{"compound": "L12 trinickel aluminide", "observed": "ordered moment = 0.075 μB (cubic Cu3Au type (L1_2), for Ni, magnetisation), saturation moment per atom = 0.0575 μB (L12)", "method": "DFT (r2SCAN)", "maximum local magnetic moment [μ_B]": 0.36, "μ_0M [T]": 0.24, "unsigned degree of spin polarisation at E_F [%]": 60, "lowest energy among non-FM spin configurations, referenced to FM [meV per magnetic atom]": 27}
{"compound": "Mg2MnF6", "space_group": "P-31m", "method": "r²SCAN+U", "remark": "the magnetic order is undecided", "maximum local magnetic moment [μ_B]": 4.32, "μ_0M [T]": 0.00, "lowest energy among non-FM spin configurations, referenced to FM [meV per magnetic atom]": 0.0}
{"compound": "V3S4 (trivanadium tetrasulfide)", "space_group": "C2/m", "method": "r²SCAN+rVV10", "maximum local magnetic moment [μ_B]": 1.81, "μ_0M [T]": 0.00, "unsigned degree of spin polarisation at E_F [%]": 0.00, "lowest energy among non-FM spin configurations, referenced to FM [meV per magnetic atom]": -118.3}
{"compound": "Tb16WP15", "space_group": "Im-3m", "method": "DFT (r2SCAN)", "remark": "4f moments left out", "maximum local magnetic moment [μ_B]": 2.66, "μ_0M [T]": 0.00, "unsigned degree of spin polarisation at E_F [%]": 0.00, "lowest energy among non-FM spin configurations, referenced to FM [meV per magnetic atom]": -59}
{"compound": "TiTa3", "space_group": "Cmmm", "method": "DFT (r2SCAN)", "remark": "the magnetic order is undecided", "maximum local magnetic moment [μ_B]": 0.67, "μ_0M [T]": 0.00, "unsigned degree of spin polarisation at E_F [%]": 0.00, "lowest energy among non-FM spin configurations, referenced to FM [meV per magnetic atom]": -1}
{"compound": "Zn15V16SbO48", "space_group": "P1", "method": "r²SCAN+U", "maximum local magnetic moment [μ_B]": 1.46, "μ_0M [T]": 0.26, "lowest energy among non-FM spin configurations, referenced to FM [meV per magnetic atom]": 1}
{"compound": "NaSr9Fe5Mo5O30", "space_group": "C2", "method": "r²SCAN+U", "maximum local magnetic moment [μ_B]": 3.93, "μ_0M [T]": 0.21, "lowest energy among non-FM spin configurations, referenced to FM [meV per magnetic atom]": -90}
{"compound": "Pb2Cu(BO3)2", "space_group": "P21/c", "method": "DFT (r2SCAN)", "remark": "the magnetic order is undecided", "maximum local magnetic moment [μ_B]": 0.67, "μ_0M [T]": 0.08, "lowest energy among non-FM spin configurations, referenced to FM [meV per magnetic atom]": 0.0}
{"compound": "Zr3TiAs4", "space_group": "Pm-3m", "method": "DFT (r2SCAN)", "maximum local magnetic moment [μ_B]": 1.06, "μ_0M [T]": 0.00, "unsigned degree of spin polarisation at E_F [%]": 0.00, "lowest energy among non-FM spin configurations, referenced to FM [meV per magnetic atom]": -155}
{"compound": "Pb15TaTe24", "space_group": "P1", "method": "r²SCAN+rVV10", "remark": "the magnetic order is undecided", "maximum local magnetic moment [μ_B]": 0.50, "μ_0M [T]": 0.01, "lowest energy among non-FM spin configurations, referenced to FM [meV per magnetic atom]": 0.0}
{"compound": "BaYFeO4", "space_group": "Pnma", "method": "r²SCAN+U", "maximum local magnetic moment [μ_B]": 3.89, "μ_0M [T]": 0.00, "lowest energy among non-FM spin configurations, referenced to FM [meV per magnetic atom]": -159}
{"compound": "Co4GaGe3", "space_group": "R3", "method": "OFR2", "remark": "the magnetic order is undecided", "maximum local magnetic moment [μ_B]": 0.36, "μ_0M [T]": 0.15, "unsigned degree of spin polarisation at E_F [%]": 76, "lowest energy among non-FM spin configurations, referenced to FM [meV per magnetic atom]": 2}
{"compound": "Sc8Te", "space_group": "I4/mmm", "method": "DFT (r2SCAN)", "maximum local magnetic moment [μ_B]": 0.30, "μ_0M [T]": 0.01, "unsigned degree of spin polarisation at E_F [%]": 11}
{"compound": "AlB2-type CrB2", "space_group": "P6/mmm", "observed": "ordered moment = 0.5 μB (hexagonal C32 (AlB2-type), single crystal, for Cr, neutron scattering)", "method": "DFT-PBEsol", "maximum local magnetic moment [μ_B]": 1.02, "μ_0M [T]": 0.00, "unsigned degree of spin polarisation at E_F [%]": 0.00, "lowest energy among non-FM spin configurations, referenced to FM [meV per magnetic atom]": -31}
{"compound": "Hg7Cd24RuTe32", "space_group": "P-42m", "method": "r²SCAN+rVV10", "maximum local magnetic moment [μ_B]": 1.30, "μ_0M [T]": 0.01}
{"compound": "CaU2O6", "space_group": "P-3m1", "method": "DFT (r2SCAN)", "remark": "the magnetic order is undecided", "maximum local magnetic moment [μ_B]": 0.82, "μ_0M [T]": 0.20}
{"compound": "GdMo16O44", "space_group": "R-3", "method": "DFT (r2SCAN)", "remark": "the magnetic order is undecided", "maximum local magnetic moment [μ_B]": 6.87, "μ_0M [T]": 0.10, "unsigned degree of spin polarisation at E_F [%]": 86, "lowest energy among non-FM spin configurations, referenced to FM [meV per magnetic atom]": 0.0}
{"compound": "La3Nd2Sn4", "space_group": "P21/c", "method": "r²SCAN+rVV10", "remark": "4f moments left out; the magnetic order is undecided", "maximum local magnetic moment [μ_B]": 0.13, "μ_0M [T]": 0.03, "unsigned degree of spin polarisation at E_F [%]": 24}
{"compound": "Ba3Co10O17", "space_group": "R-3m", "method": "DFT (r2SCAN)", "remark": "the magnetic order is undecided", "maximum local magnetic moment [μ_B]": 2.72, "μ_0M [T]": 0.13, "unsigned degree of spin polarisation at E_F [%]": 42, "lowest energy among non-FM spin configurations, referenced to FM [meV per magnetic atom]": -49}
{"compound": "Mn16GeSi15O48", "space_group": "P1", "method": "PBE0", "remark": "the magnetic order is undecided", "maximum local magnetic moment [μ_B]": 4.25, "μ_0M [T]": 0.00, "lowest energy among non-FM spin configurations, referenced to FM [meV per magnetic atom]": -23}
{"compound": "calcite-type iron(III) borate", "space_group": "R-3c", "observed": "ordered moment = 4.7 μB (for Fe, 77 K), saturation magnetisation = 0.0115 T (300 K, weak net magnetisation of antiferromagnet)", "method": "r²SCAN+U+rVV10", "maximum local magnetic moment [μ_B]": 4.05, "μ_0M [T]": 0.00, "lowest energy among non-FM spin configurations, referenced to FM [meV per magnetic atom]": -114}
{"compound": "Ba2Ce2O5", "space_group": "Pbam", "method": "DFT (r2SCAN)", "remark": "the magnetic order is undecided", "maximum local magnetic moment [μ_B]": 0.69, "μ_0M [T]": 0.00}
{"compound": "alpha-dicobalt silicate", "observed": "ordered moment = 3.37 μB (olivine, single crystal, for Co, 2.5 K, Co2 site (x,1/4,z), total moment, single-crystal neutron diffraction)", "method": "DFT (r2SCAN)", "maximum local magnetic moment [μ_B]": 2.57, "μ_0M [T]": 0.24, "lowest energy among non-FM spin configurations, referenced to FM [meV per magnetic atom]": -10}
{"compound": "TiMo7(P2O7)8", "space_group": "P-1", "method": "r²SCAN+U", "maximum local magnetic moment [μ_B]": 1.16, "μ_0M [T]": 0.16, "lowest energy among non-FM spin configurations, referenced to FM [meV per magnetic atom]": 1}
{"compound": "spinel zinc iron oxide", "observed": "ordered moment = 3 μB (single crystal, for Fe, 6 K, single-crystal neutron diffraction); ZnFe2O4 (spinel, Fd-3m): saturation magnetisation = 0.088 T (film, nanostructure, sputtered, annealed 500 C in air, nanocrystalline, residual cation disorder, field in plane)", "method": "hybrid DFT (HSE06)", "maximum local magnetic moment [μ_B]": 4.06, "μ_0M [T]": 1.55}
{"compound": "Fe10Al6B", "space_group": "P-31m", "method": "DFT (r2SCAN)", "maximum local magnetic moment [μ_B]": 2.54, "μ_0M [T]": 1.30, "unsigned degree of spin polarisation at E_F [%]": 49, "lowest energy among non-FM spin configurations, referenced to FM [meV per magnetic atom]": 106}
{"compound": "Zr2Fe3Ir", "space_group": "R-3m", "method": "DFT (r2SCAN)", "maximum local magnetic moment [μ_B]": 2.73, "μ_0M [T]": 0.83, "unsigned degree of spin polarisation at E_F [%]": 16, "lowest energy among non-FM spin configurations, referenced to FM [meV per magnetic atom]": 32}
{"compound": "Ba12TiRu3O28", "space_group": "P1", "method": "DFT (r2SCAN)", "remark": "the magnetic order is undecided", "maximum local magnetic moment [μ_B]": 0.68, "μ_0M [T]": 0.07, "lowest energy among non-FM spin configurations, referenced to FM [meV per magnetic atom]": 1}
{"compound": "BaMn2O4", "space_group": "P21/m", "method": "DFT (r2SCAN)", "maximum local magnetic moment [μ_B]": 3.23, "μ_0M [T]": 0.00, "lowest energy among non-FM spin configurations, referenced to FM [meV per magnetic atom]": -106}
{"compound": "G-phase Nb6Co16Ge7", "method": "DFT (r2SCAN)", "maximum local magnetic moment [μ_B]": 1.38, "μ_0M [T]": 0.00, "unsigned degree of spin polarisation at E_F [%]": 0.00, "lowest energy among non-FM spin configurations, referenced to FM [meV per magnetic atom]": -39}
{"compound": "Ca7Ru16VO48", "space_group": "P-31m", "method": "DFT (r2SCAN)", "remark": "the magnetic order is undecided", "maximum local magnetic moment [μ_B]": 1.70, "μ_0M [T]": 0.04}
{"compound": "Lu7Y8WO20(O2)6", "space_group": "P1", "method": "DFT (r2SCAN)", "remark": "the magnetic order is undecided", "maximum local magnetic moment [μ_B]": 0.53, "μ_0M [T]": 0.02, "lowest energy among non-FM spin configurations, referenced to FM [meV per magnetic atom]": -1}